DFT results

## ReSeBr3 (space group C2/m, #12)
r²SCAN+rVV10 results
site magnetic moment (max.): 0.35 Bohr magnetons
volume magnetization μ_0M: 0.00 T
min(E_non-FM) − E_FM: -9 meV per magnetic atom

## SnCoF8 (space group P-1, #2)
r²SCAN+U results
site magnetic moment (max.): 2.28 Bohr magnetons
volume magnetization μ_0M: 0.00 T
min(E_non-FM) − E_FM: -1 meV per magnetic atom

## Zr2Fe3Si (space group R-3m)
DFT-PBE results
site magnetic moment (max.): 1.64 Bohr magnetons
volume magnetization μ_0M: 0.54 T
magnitude of the spin polarization at the Fermi level: 4 %
min(E_non-FM) − E_FM: 8 meV per magnetic atom

## ilmenite-type MnGeO3 (space group R-3, #148)
DFT (r2SCAN) results
site magnetic moment (max.): 4.10 Bohr magnetons
volume magnetization μ_0M: 0.00 T
min(E_non-FM) − E_FM: -59 meV per magnetic atom
observed: ordered moment 4.6 μB (for Mn, at 4.2 K, by neutron diffraction, on a powder)

## MnO (space group P4_2/mnm, #136)
r²SCAN+U results
site magnetic moment (max.): 3.99 Bohr magnetons
volume magnetization μ_0M: 0.00 T
min(E_non-FM) − E_FM: -126 meV per magnetic atom
observed: MnO (Fm-3m): ordered moment 4.79 μB (for Mn)

## RbCuFeF7 (space group P21)
r²SCAN+U results
site magnetic moment (max.): 3.97 Bohr magnetons
volume magnetization μ_0M: 0.25 T
min(E_non-FM) − E_FM: 2 meV per magnetic atom

## CuCo2F9 (space group C2)
r²SCAN+U results
site magnetic moment (max.): 3.04 Bohr magnetons
volume magnetization μ_0M: 0.00 T

## ScPtF6 (space group P-1, #2)
DFT (r2SCAN) results
site magnetic moment (max.): 0.55 Bohr magnetons
volume magnetization μ_0M: 0.00 T
min(E_non-FM) − E_FM: -1 meV per magnetic atom

## UBe4N4 (space group P-3m1, #164)
DFT (r2SCAN) results
remark: the magnetic order is undecided
site magnetic moment (max.): 0.64 Bohr magnetons
volume magnetization μ_0M: 0.11 T
magnitude of the spin polarization at the Fermi level: 25 %
min(E_non-FM) − E_FM: 0.0 meV per magnetic atom

## L21 GaNbCo2
DFT (r2SCAN) results
site magnetic moment (max.): 1.18 Bohr magnetons
volume magnetization μ_0M: 0.45 T
magnitude of the spin polarization at the Fermi level: 100 %
min(E_non-FM) − E_FM: 119 meV per magnetic atom
observed: saturation moment per atom 0.347 μB (at 4.2 or 5 K)

## MnCoF6 (space group P2_1/c, #14)
r²SCAN+U results
site magnetic moment (max.): 2.61 Bohr magnetons
volume magnetization μ_0M: 0.72 T
min(E_non-FM) − E_FM: 1 meV per magnetic atom

## CoF4 (space group I4_1md, #109)
r²SCAN+U results
remark: the magnetic order is undecided
site magnetic moment (max.): 0.75 Bohr magnetons
volume magnetization μ_0M: 0.21 T
min(E_non-FM) − E_FM: 0.1 meV per magnetic atom

## Re2OBr4Cl2 (space group C2/m, #12)
r²SCAN+rVV10 results
site magnetic moment (max.): 0.38 Bohr magnetons
volume magnetization μ_0M: 0.00 T
min(E_non-FM) − E_FM: -36.5 meV per magnetic atom

## Cu2KClF5 (space group Cc, #9)
r²SCAN+rVV10 results
site magnetic moment (max.): 0.93 Bohr magnetons
volume magnetization μ_0M: 0.00 T
min(E_non-FM) − E_FM: -48 meV per magnetic atom

## O1-CoO2 (space group P-3m1)
r²SCAN+U results
site magnetic moment (max.): 1.04 Bohr magnetons
volume magnetization μ_0M: 0.00 T
min(E_non-FM) − E_FM: -18.4 meV per magnetic atom

## NiFeO3H (space group R3m, #160)
r²SCAN+rVV10 results
site magnetic moment (max.): 3.70 Bohr magnetons
volume magnetization μ_0M: 0.00 T
min(E_non-FM) − E_FM: -127 meV per magnetic atom

## Tc2AcKO6 (space group P4/mmm, #123)
r²SCAN+rVV10 results
site magnetic moment (max.): 1.46 Bohr magnetons
min(E_non-FM) − E_FM: -409 meV per magnetic atom

## Fe3CrO6 (space group Cmc21)
r²SCAN+U results
site magnetic moment (max.): 3.87 Bohr magnetons
volume magnetization μ_0M: 0.22 T
min(E_non-FM) − E_FM: -182 meV per magnetic atom

## Cr2BaO4 (space group Fd-3m, #227)
DFT-PBE results
site magnetic moment (max.): 2.49 Bohr magnetons
volume magnetization μ_0M: 0.74 T
min(E_non-FM) − E_FM: 8 meV per magnetic atom

## U4BC3 (space group C2/m, #12)
DFT (r2SCAN) results
remark: the magnetic order is undecided
site magnetic moment (max.): 0.95 Bohr magnetons
volume magnetization μ_0M: 0.00 T
magnitude of the spin polarization at the Fermi level: 0.0 %

## FeWSi (space group Pnma, #62)
DFT (r2SCAN) results
site magnetic moment (max.): 0.73 Bohr magnetons
volume magnetization μ_0M: 0.00 T
magnitude of the spin polarization at the Fermi level: 0.0 %
min(E_non-FM) − E_FM: -35 meV per magnetic atom

## FeLi2O3 (space group Cmc2_1, #36)
r²SCAN+U results
site magnetic moment (max.): 3.05 Bohr magnetons
volume magnetization μ_0M: 0.00 T
min(E_non-FM) − E_FM: -31 meV per magnetic atom

## NiCs2O3 (space group C2/c, #15)
DFT (r2SCAN) results
site magnetic moment (max.): 1.86 Bohr magnetons
volume magnetization μ_0M: 0.00 T
min(E_non-FM) − E_FM: -4.7 meV per magnetic atom

## CrAsO3 (space group Pnma, #62)
r²SCAN+rVV10 results
site magnetic moment (max.): 2.42 Bohr magnetons
volume magnetization μ_0M: 0.00 T
min(E_non-FM) − E_FM: -5 meV per magnetic atom

## TlFeF4 (space group Ama2)
DFT-PBE results
site magnetic moment (max.): 3.72 Bohr magnetons
volume magnetization μ_0M: 0.00 T
min(E_non-FM) − E_FM: -86 meV per magnetic atom

## ZnRhMn (space group Imm2, #44)
DFT (r2SCAN) results
site magnetic moment (max.): 3.79 Bohr magnetons
volume magnetization μ_0M: 0.00 T
magnitude of the spin polarization at the Fermi level: 0.0 %
min(E_non-FM) − E_FM: -61 meV per magnetic atom

## BaMn3O4 (space group P21)
r²SCAN+U results
site magnetic moment (max.): 4.01 Bohr magnetons
volume magnetization μ_0M: 0.46 T
min(E_non-FM) − E_FM: -89.5 meV per magnetic atom

## VNiLiF7 (space group C2, #5)
r²SCAN+U results
site magnetic moment (max.): 1.74 Bohr magnetons
volume magnetization μ_0M: 0.00 T
min(E_non-FM) − E_FM: -5.6 meV per magnetic atom

## Li2FeSi5O12 (space group C2)
DFT (r2SCAN) results
remark: the magnetic order is undecided
site magnetic moment (max.): 3.35 Bohr magnetons
volume magnetization μ_0M: 0.24 T
min(E_non-FM) − E_FM: 0.0 meV per magnetic atom

## AuFe2Mn (space group P4mm, #99)
DFT (r2SCAN) results
site magnetic moment (max.): 3.82 Bohr magnetons
volume magnetization μ_0M: 0.00 T
magnitude of the spin polarization at the Fermi level: 0.0 %
min(E_non-FM) − E_FM: -13 meV per magnetic atom

## half-Heusler FeVSb
r²SCAN+rVV10 results
site magnetic moment (max.): 1.57 Bohr magnetons
volume magnetization μ_0M: 0.00 T
magnitude of the spin polarization at the Fermi level: 100 %

## FeSrO4 (space group Pnma, #62)
r²SCAN+U results
site magnetic moment (max.): 1.43 Bohr magnetons
volume magnetization μ_0M: 0.00 T
min(E_non-FM) − E_FM: -9 meV per magnetic atom